Computed values

CdGeNAs [P3m1, No. 156] (under 2 GPa pressure) was studied in DFT-PBE, where its lattice constant a equals 3.767 Å, its lattice constant c equals 6.364 Å, its density equals 5.818 g/cm³, its mean distance to the nearest neighbour equals 2.102 Å, its shortest distance from Cd to its first shell of neighbours equals 2.267 Å and its longest distance from Cd to its first shell of neighbours equals 2.267 Å.
CaZrNi$_{10}$ [P6/mmm, No. 191] was studied in DFT-PBE, where its theoretical band gap equals 0.0 eV.
Ge$_{3}$C [P3m1, No. 156] was studied in DFT-PBE, where its elastic constant C33 equals 211.2 GPa and its elastic constant C44 equals 48.95 GPa.
Within AM05, Ga$_{3}$Al$_{2}$N$_{3}$As$_{2}$ [R3m, No. 160] is found to have a volume of 15 Å³ per atom.
Ga$_{2}$AlN$_{3}$ [P6$_{3}$mc, No. 186] ((10$\bar{1}$0)-plane biaxial strain: -3%) was studied in HSE06@PBE, where its theoretical band gap equals 4.1 eV. Experiment gives Ga2AlN3 (alloy, P63mc) a band gap of 4.09 eV (film, photoluminescence peak).
alpha-BiF$_{3}$ was studied in revPBE+D3, where its energy of formation equals -2.4 eV per atom. In experiments on it, the formation enthalpy is -910.4 kJ/mol, or -2.359 eV/atom (cubic, 298 K).
ZrSiC2 [P63mc] (+1.5% biaxial strain in the (0001) plane, other dimensions held) was studied in DFT-PBE, where its hole mass (harmonic mean over directions) equals 0.842 m_e, its energy relative to the unstrained cell equals 6.386 meV/atom and its mean in-plane stress, positive in tension equals 4.994 GPa.
In5P2As2Sb [Imm2] was studied in PET-MAD-S 1.6 (machine-learned potential) (remark: without LO-TO splitting), where its top optical phonon equals 305 cm⁻¹.
Within DFT (LDA), Sr2HfSnO6 [P4/mmm] is found to have an energy of formation of -3.1 eV per atom.
GePb2O6 [C222] was studied in optB88-vdW, where its mean electron mass equals 0.33 electron masses.
Within GW (G0W0 from PBE), 2H-AlN is found to have a theoretical band gap of 5.7 eV. Experiment gives it a band gap of 6.0 eV (hexagonal).
rock-salt SrTe [Fm$\bar{3}$m, No. 225] (ε_[001] = +1.2%, uniaxial) was studied in GW (G0W0 from PBE), where its theoretical band gap equals 3.0 eV. Experiment gives unstrained SrTe (Fm-3m) a smallest direct gap of 3.6 eV (optical spectroscopy).